Within CHGNet 0.3.0 (machine-learned potential), ordered LaAl0.25Ga0.75 (Cm) (+1% (001) biaxial strain) (remark: doubtful: it relaxed to a cell whose proportions differ from the given one's by over 8%; without LO-TO splitting) is found to have a highest phonon wavenumber at q = 0 (without LO–TO splitting) of 164 cm-1.
Within PET-MAD-S 1.6 (machine-learned potential), MgBeZnTe3 (P3m1) (remark: without LO-TO splitting) is found to have a highest phonon wavenumber at q = 0 (without LO–TO splitting) of 453 cm-1.
BaSrCa2P2O (I4mm) (+1% [001] uniaxial strain, lateral dimensions fixed) was studied in MACE-MPA-0 (machine-learned potential) (remark: without LO-TO splitting), where its highest phonon wavenumber at q = 0 (without LO–TO splitting) equals 378 cm-1.
Within rVV10, Ba4Cl3FAt4 (I-42m) (remark: without LO-TO splitting) is found to have a highest phonon wavenumber at q = 0 (without LO–TO splitting) of 205 cm-1.
In experiments on unstrained InSe (γ (3R), R3m), the highest zone-centre phonon is 225 cm⁻¹ (single crystal, A1 nonpolar mode, Raman scattering). Within HSE06, NaCl-type InSe (+0.75% (001) biaxial strain) (remark: without LO-TO splitting) is found to have a highest phonon wavenumber at q = 0 (without LO–TO splitting) of 102 cm-1.
Within MACE-MPA-0+D3(BJ) (machine-learned potential), ordered Sr0.75Ca1.25As (C2) (+1.12% [010]/[001] shear strain) (remark: without LO-TO splitting) is found to have a highest phonon wavenumber at q = 0 (without LO–TO splitting) of 205 cm-1.
Within PBEsol, ordered RbCl0.25Br0.75 (Pm-3m) (ε_[110] = +1.2%, uniaxial) (remark: without LO-TO splitting) is found to have a highest phonon wavenumber at q = 0 (without LO–TO splitting) of 97 cm-1.
Within PBEsol, PtPd2Au (P4/mmm) (remark: without LO-TO splitting) is found to have a highest phonon wavenumber at q = 0 (without LO–TO splitting) of 207 cm-1.
Cu4Si (Im-3m) was studied in HSE06 (remark: without LO-TO splitting), where its highest phonon wavenumber at q = 0 (without LO–TO splitting) equals 390 cm-1.
AgGa3As2S2 (P-4m2) was studied in optB88-vdW (remark: without LO-TO splitting), where its highest phonon wavenumber at q = 0 (without LO–TO splitting) equals 338 cm-1.
Within PBEsol, In3PAsN (Imm2) (remark: without LO-TO splitting) is found to have a highest phonon wavenumber at q = 0 (without LO–TO splitting) of 398 cm-1.
TlLaTe2 (R3m) was studied in PBEsol (remark: without LO-TO splitting), where its highest phonon wavenumber at q = 0 (without LO–TO splitting) equals 132 cm-1.
TaSi (Pnma) (ε_[001] = +1%, uniaxial) was studied in HSE06 (remark: without LO-TO splitting), where its highest phonon wavenumber at q = 0 (without LO–TO splitting) equals 450 cm-1.
Ga2AlN3 (I-4m2) (ε_[110] = -1.6%, uniaxial) was studied in r2SCAN (remark: without LO-TO splitting), where its highest phonon wavenumber at q = 0 (without LO–TO splitting) equals 762 cm-1.
Pb3Sn3S4Se2 (P3m1) (ε_[0001] = +2%, uniaxial) was studied in PET-OMat-S (machine-learned potential) (remark: without LO-TO splitting), where its highest phonon wavenumber at q = 0 (without LO–TO splitting) equals 221 cm-1.
Within r2SCAN, In2GaAsBi2 (I-4m2) (in the unit cell of In2GaAsSb2) (remark: without LO-TO splitting) is found to have a highest phonon wavenumber at q = 0 (without LO–TO splitting) of 212 cm-1.
VFe4AlSi2 (R-3m) (-1.5% (10-10) biaxial strain) was studied in r2SCAN (remark: without LO-TO splitting), where its highest phonon wavenumber at q = 0 (without LO–TO splitting) equals 418 cm-1.
cubic ReO3 (at 3 gigapascals) was studied in SOGGA (remark: without LO-TO splitting), where its highest phonon wavenumber at q = 0 (without LO–TO splitting) equals 751 cm-1.
Within PBEsol, Cu2MgGeTe4 (I-4) (remark: without LO-TO splitting) is found to have a highest phonon wavenumber at q = 0 (without LO–TO splitting) of 260 cm-1.
Ba2Pd3P (Pmm2) was studied in PBEsol (remark: without LO-TO splitting), where its highest phonon wavenumber at q = 0 (without LO–TO splitting) equals 336 cm-1.
L12 CrPd3 (+2.25% [110]/[001] shear strain) was studied in SevenNet-0 (machine-learned potential) (remark: not the ground state; without LO-TO splitting), where its highest phonon wavenumber at q = 0 (without LO–TO splitting) equals 183 cm-1.
Within PET-OMat-S (machine-learned potential), V2Mn (I4/mmm) ((110) in-plane biaxial strain of -1.5%, no out-of-plane cell relaxation) (remark: without LO-TO splitting) is found to have a highest phonon wavenumber at q = 0 (without LO–TO splitting) of 375 cm-1.
Within HSE06, NiAuPb2 (P-3m1) (remark: without LO-TO splitting) is found to have a highest phonon wavenumber at q = 0 (without LO–TO splitting) of 197 cm-1.
Within LDA, B3AlP3As (Pmm2) (remark: without LO-TO splitting) is found to have a highest phonon wavenumber at q = 0 (without LO–TO splitting) of 753 cm-1.
Within r2SCAN, Ag5Sn (C2) (remark: without LO-TO splitting) is found to have a highest phonon wavenumber at q = 0 (without LO–TO splitting) of 157 cm-1.
YZnSbS (R-3m) was studied in HSE06+D3(BJ) (remark: without LO-TO splitting), where its highest phonon wavenumber at q = 0 (without LO–TO splitting) equals 309 cm-1.
Within r2SCAN+rVV10, SnIn4Te7 (P-3m1) (in the unit cell of SnSb4Te7) (remark: without LO-TO splitting) is found to have a highest phonon wavenumber at q = 0 (without LO–TO splitting) of 157 cm-1.
ordered Ba0.5Sr0.25Ca0.25O (P2/m) was studied in r2SCAN (remark: without LO-TO splitting), where its highest phonon wavenumber at q = 0 (without LO–TO splitting) equals 438 cm-1.
Pb3GeO (Imma) was studied in MACE-MPA-0 (machine-learned potential) (remark: without LO-TO splitting), where its highest phonon wavenumber at q = 0 (without LO–TO splitting) equals 266 cm-1.
WRh3 (P63/mmc) was studied in r2SCAN (remark: without LO-TO splitting), where its highest phonon wavenumber at q = 0 (without LO–TO splitting) equals 251 cm-1.
Within PBEsol, GaAl2B2N5 (Cm) (+1.8% [001]/[010] shear strain) (remark: without LO-TO splitting) is found to have a highest phonon wavenumber at q = 0 (without LO–TO splitting) of 993 cm-1.
When unstrained PbO2 (P42/mnm) is measured, the highest zone-centre phonon is 653 cm⁻¹ (Raman). Within r2SCAN, plattnerite (PbO2) (ε_[100] = -1.5%, uniaxial) (remark: without LO-TO splitting) is found to have a highest phonon wavenumber at q = 0 (without LO–TO splitting) of 643 cm-1.